DFT (r2SCAN) predicts that C3Bi2Se2 in C2/m has a volume of 22.9 Å^3/atom. DFT (r2SCAN) gives TiV47Ga15BC16 in P1 a volume of 11.9 Å^3/atom. DFT-PBEsol gives AgSrSi in P-6m2, no. 187 a volume of 23.7 Å^3/atom. DFT (r2SCAN) predicts that B2AsP in P3m1, no. 156 has a volume of 12.7 Å^3/atom. r2SCANh predicts that Ir15Pd2Ag15S32 in R-3m, no. 166 has a volume of 19.5 Å^3/atom. DFT (r2SCAN) predicts that CaPoO3 in R-3, no. 148 has a volume of 15.4 Å^3/atom. DFT (r2SCAN) predicts that MnAs2 in Pnnm, no. 58 has a volume of 18.5 Å^3/atom. DFT (r2SCAN) gives Al4SiC4 in I-42m, no. 121 a volume of 11.5 Å^3/atom. In experiments on Al4SiC4 (P63mc), the volume is 11.20 Å³/atom (298 K, diffraction). r2SCAN+rVV10 gives LiZn2InS4 in I-4 a volume of 20.7 Å^3/atom. DFT-PBEsol predicts that Ga3Pd2La in P6/mmm, no. 191 has a volume of 17.9 Å^3/atom. As measured, Ga3Pd2La (P6/mmm) has a volume of 18.29 Å³/atom (diffraction). HSE06+D3 gives GaZnBa2AsO3 in P4/nmm, no. 129 a volume of 16.7 Å^3/atom. DFT (r2SCAN) gives Ni4CaGe2 in I4/mcm, no. 140 a volume of 14.1 Å^3/atom. DFT (r2SCAN) predicts that ScC in Pnma has a volume of 12.4 Å^3/atom. DFT (r2SCAN) gives Nd2Te3O12 in P-3m1, no. 164 a volume of 16.6 Å^3/atom. vdW-DF-cx predicts that In2ScSe4 in R-3m, no. 166 has a volume of 27.1 Å^3/atom. DFT (r2SCAN) predicts that Zr12CsSb8N8 in R-3m, no. 166 has a volume of 21.7 Å^3/atom. r2SCAN+rVV10 predicts that ScGd2Rb3O6 in C2/m, no. 12 has a volume of 16.4 Å^3/atom. DFT (r2SCAN) gives Co13Fe2 in P-1, no. 2 a volume of 10.9 Å^3/atom. r2SCAN+U gives VSiO4 in Cmcm a volume of 10.7 Å^3/atom. DFT (r2SCAN) predicts that Hf5KSe8 in C2/m, no. 12 has a volume of 24.1 Å^3/atom. DFT (r2SCAN) predicts that NiAu7In in Cm has a volume of 17.1 Å^3/atom. r2SCANh gives K7LaIrTa7O24 in R3m a volume of 12.6 Å^3/atom. r2SCAN+rVV10 gives MgInSbTe in Pca21 a volume of 34.2 Å^3/atom. hybrid DFT (HSE06) gives Ag3AsO4 in P-43n, no. 218 a volume of 14.8 Å^3/atom. In the lab, Ag3AsO4 (P-43n) shows a volume of 14.31 Å³/atom (diffraction). revTPSS gives GaMo2B2 in Pmmn, no. 59 a volume of 11.0 Å^3/atom. hybrid DFT (HSE06) gives PdBa4Se5 in I4/m, no. 87 a volume of 32.9 Å^3/atom. DFT (r2SCAN) predicts that tetragonal Heusler MnRh2Sb has a volume of 15.3 Å^3/atom. r2SCAN+rVV10 gives Hg3Cd4O6(OH)Cl in P2/m a volume of 15.3 Å^3/atom. DFT (r2SCAN) gives KMgP in P4/nmm a volume of 24.9 Å^3/atom. r2SCAN+rVV10 predicts that La3Sr2BaTe6 in P4/mmm, no. 123 has a volume of 35.8 Å^3/atom. DFT (r2SCAN) gives ReMo5YSe8 in P1, no. 1 a volume of 21.2 Å^3/atom. r2SCAN+rVV10 predicts that V3Al2Ag3O12 in Ia-3d, no. 230 has a volume of 11.4 Å^3/atom.